Simulation summary

HLE17 run on orthorhombic InGa2As2Sb(100) surface in Imm2, t_film = 8.4 Å finished: VBM depth below vacuum = 5.9 eV
r2SCAN run on trigonal Zn3SSe2 in P31m finished: lattice parameter a = 6.817 Å, lattice constant c = 6.463 Å
rMS-RPBEl run on cubic K2FeO6I in Fm-3m, neutral Fe antisite on the I site, 40-atom host supercell, chemical potentials taken from the elemental phases (remark: not the ground state; doubtful: it includes the strain energy of another functional's geometry) finished: ΔE_f = -0.6 eV
LDA run on Zr2Ti5NiSi8 in Pm, neutral O interstitial, 32-atom cell finished: near-Fermi-level density of states (DOS, window half-width ≈ 0.4 eV) = 0.490 states/eV per atom
r2SCAN run on trigonal tantalum chromium aluminum carbide (Ta3CrAl2C2) in P3m1, neutral Cr antisite on the Al site (12-fold site), 32 atoms/cell finished: near-Fermi-level density of states (DOS, window half-width ≈ 0.4 eV) = 0.412 states/eV per atom, spin polarisation in the vicinity of the Fermi level = 16.76 %, total magnetic moment per cell = 11.53 μ_B, highest spin magnetic moment among all atomic sites = 3.397 μ_B
r2SCAN+D3(BJ)-ATM run on rhombohedral calcium iridium oxide (Ca4IrO6) in R-3c finished: highest spin magnetic moment among all atomic sites = 0.510 μ_B; vs expt.: ordered moment = 0.42 μB (for Ir, 4 K, neutron powder diffraction)
r2SCAN run on orthorhombic CoTeI in Pmmn, neutral vacancy on the I sublattice, 24-atom host supercell, chemical potentials taken from the elemental phases (remark: doubtful: it includes the strain energy of another functional's geometry) finished: ΔE_f = 1.8 eV
r2SCAN+D3(BJ) run on tetragonal rubidium lithium zinc oxide (RbLiZnO2) in I-4m2, (100) surface plane, t_film = 5.2 Å finished: specific surface energy = 1.1 J/m²
r2SCAN+SOC run on tetragonal strontium yttrium selenide (Sr4YSe5) in I4/m, Zr substituting for Sr, substituted fraction x = 1/16 finished: near-Fermi-level density of states (DOS, window half-width ≈ 0.4 eV) = 0.239 states/eV per atom
PBEsol run on hexagonal praseodymium rhodium boride (PrRh3B2) in P6/mmm finished: density = 10.04 g/cm³, average nearest-neighbor distance ⟨d_NN⟩ = 2.336 Å, average distance from Pr to its 20 nearest neighbors = 3.113 Å
optB88-vdW run on trigonal hafnium vanadium nitride (Hf2VN3) in P-3m1, Ti substituting for vanadium, substituted fraction x = 1/4 (remark: doubtful) finished: near-Fermi-level density of states (DOS, window half-width ≈ 0.4 eV) = 0.452 states/eV per atom
vdW-DF-cx run on InAsS3Se in P1 finished: calculated electronic band gap = 1.7 eV